First-principles data

Calculations on trigonal Na$_{4}$O$_{12}$V$_{5}$ (space group P$\bar{3}$) with PBE+U yield a ΔE$_{f}$ of -2.34 eV/atom.
With DFT-PBEsol, we obtain for hexagonal BaPt$_{10}$Sr (space group P6/mmm) (+1% (0001) biaxial strain) a N(E) within ~0.4 eV of E$_{F}$ of 0.767 states/eV per atom.
With DFT-r2SCAN, we obtain for a sheet of MoS$_{3}$SeW (uniaxial strain of -0.8% in the sheet plane, transverse to the shortest primitive vector) (remark: doubtful) a hole eff. mass (directional harmonic avg.) of 0.489 mₑ.
With DFT-PBEsol, we obtain for SrAl4 (space group I4/mmm) (-0.8% biaxial strain in the (100) plane) a V/N of 21.6 Å³/atom.
With optB88-vdW, we obtain for Zr3CN2 (space group C2/m) (C2/m order with 56% unlike pairs) a N(E) within ~0.4 eV of E$_{F}$ of 0.282 states/eV per atom and a relative energy vs. the C2/m ordering with 50% heteroatomic pairs of 0.286 meV/atom.
Calculations on HfTiN2 (space group P4/mmm) (on the lattice of HfZrN2) with r2SCAN+rVV10 yield a N(E) within ~0.2 eV of E$_{F}$ of 0.473 states/eV per atom and a mean Fermi speed of 6.558 10⁵ m/s.
With DFT-PBEsol, we obtain for monoclinic CdCoTe$_{2}$ (space group Cm) (lattice fixed to that of CdMnTe$_{2}$) a net spin moment of 0.00 μ_B/atom.
Calculations on Cu3AsS4 (space group Pmn21) (-0.8% biaxial strain in the (001) plane) with DFT-PBE yield an elastic strain energy of 1.247 meV/atom and an average in-plane normal stress (+ tensile, − compressive) of -1.213 GPa.
Calculations on LaYTa2O8 (space group P2) (-0.5% uniaxial strain along [010]) with DFT-PBE yield a V/N of 13.3 Å³/atom.
Calculations on orthorhombic Si$_{2}$TiV (space group Cmmm) (P = 8 GPa) with DFT-PBE yield a distance from titanium to the furthest atom in its first coordination sphere of 2.825 Å and a volume strain ε$_{V}$ of -4.904 %.
With SevenNet-0 (machine-learned potential), we obtain for trigonal Pb$_{2}$Pt (space group P31m) a V/N of 27.3 Å³/atom.
Calculations on trigonal As$_{3}$Ga$_{5}$InP$_{3}$ (space group P3m1) (P = 4.5 GPa) with DFT-r2SCAN yield an effective mass of electrons of 0.20 mₑ.
Calculations on VWN2 (space group P63/mmc) with vdW-DF2 (remark: doubtful: it includes the strain energy of another functional's geometry) yield a ΔE$_{f}$ of -0.79 eV/atom.
With MACE-MPA-0 (machine-learned potential), we obtain for rhombohedral Al$_{2}$GaInO$_{6}$ (space group R3) (-2.4% (0001) biaxial strain) an elastic strain energy of 16.91 meV/atom and an average in-plane normal stress (+ tensile, − compressive) of -11.74 GPa.
Calculations on Si4C3Ge (space group Cm) (-1% uniaxial strain along [001]) with optB88-vdW yield a N(E) within ~0.2 eV of E$_{F}$ of 0.106 states/eV per atom.
With DFT-r2SCAN, we obtain for CGaMo$_{2}$ MAX phase (space group P6$_{3}$/mmc) (+2.4% (0001) biaxial strain) a V/N of 13.5 Å³/atom.
With RPBE, we obtain for CrFeHgZn (space group P4mm) (remark: not the ground state; doubtful: it relaxed to a cell whose proportions differ from the given one's by over 8%) a N(E) within ~0.2 eV of E$_{F}$ of 0.610 states/eV per atom, a mean Fermi speed of 3.091 10⁵ m/s, a spin polarization near the Fermi level of -35.98 % and a highest spin moment of any atom of 3.467 μB.
With DFT-PBEsol, we obtain for LiCuCl2 (space group P4/mmm) a hole eff. mass (directional harmonic avg.) of 1.800 mₑ.
Calculations on WMoSeTe3 (space group P3m1) with rev-vdW-DF2 yield a calculated minimum direct band gap of 1.015 eV.
With DFT-r2SCAN, we obtain for Zn8S5Se3 (space group P3m1) a total (electronic + ionic) dielectric constant of 8.9.
Calculations on orthorhombic NbO$_{5}$Ta (space group Pmn2$_{1}$) (-3% (001) biaxial strain) with PET-OMat-S (machine-learned potential) yield a V/N of 13.9 Å³/atom.
Calculations on HfTiNbRuN4 (space group P2/m) with PET-OMat-S (machine-learned potential) yield a ΔE$_{f}$ of -0.97 eV/atom.
With DFT-r2SCAN, we obtain for Zn4TeSe3 (space group P-43m) a V/N of 24.0 Å³/atom.
With EAM (force field), we obtain for monoclinic Mo$_{6}$TaW (space group Pm) (+1% biaxial strain in (001), no Poisson relaxation) an elastic strain energy of 5.843 meV/atom and an average in-plane normal stress (+ tensile, − compressive) of 5.725 GPa.
With PBE+D3(BJ), we obtain for MgSnN2 (space group P3m1) (on the lattice of MgGeN2) a calculated E$_{g}$ of 0.31 eV. In the lab, unstrained MgSnN2 (alloy, Fm-3m) shows a band gap of 2.3 eV.
With WC, we obtain for monoclinic GeRu$_{2}$Si (space group P2$_{1}$) a calculated E$_{g}$ of 0.15 eV. In the lab, RuSi0.5Ge0.5 (alloy, P213) shows a band gap of 0.2 eV (electrical transport).
Calculations on hexagonal EuGe$_{2}$NiPt$_{2}$ (space group P6$_{3}$/mmc) with PBE+U yield a ΔE$_{f}$ of -0.63 eV/atom.
With DFT-PBE, we obtain for monoclinic Ge$_{3}$Si$_{13}$ (space group Pm) (-1.5% (001) biaxial strain) a hole eff. mass (directional harmonic avg.) of 0.194 mₑ, an elastic strain energy of 6.295 meV/atom and an average in-plane normal stress (+ tensile, − compressive) of -3.215 GPa.
With HSE06@PBE, we obtain for Cs2PbSnBr6 (space group P4/mmm) (on the lattice of Cs2PbSnI6) a calculated E$_{g}$ of 2.32 eV.
Calculations on LaB6 (space group Pm-3m) (at 5 GPa) with DFT-PBEsol yield a calculated E$_{g}$ of 0.00 eV.
Calculations on orthorhombic GeSnV$_{2}$ (space group Pmmm) (P = 4 GPa) with DFT-PBEsol yield a cell parameter a of 3.410 Å, a b of 3.956 Å, a lattice parameter c of 4.536 Å, a mass per unit volume of 7.957 g cm⁻³, a nearest-neighbor distance averaged over all atoms of 2.611 Å and a d$_{min}$(V–first shell) of 2.611 Å.
Calculations on monoclinic GeSi$_{2}$Sn (space group Cm) (-1% (001) biaxial strain) with DFT-PBEsol yield a V/N of 23.5 Å³/atom.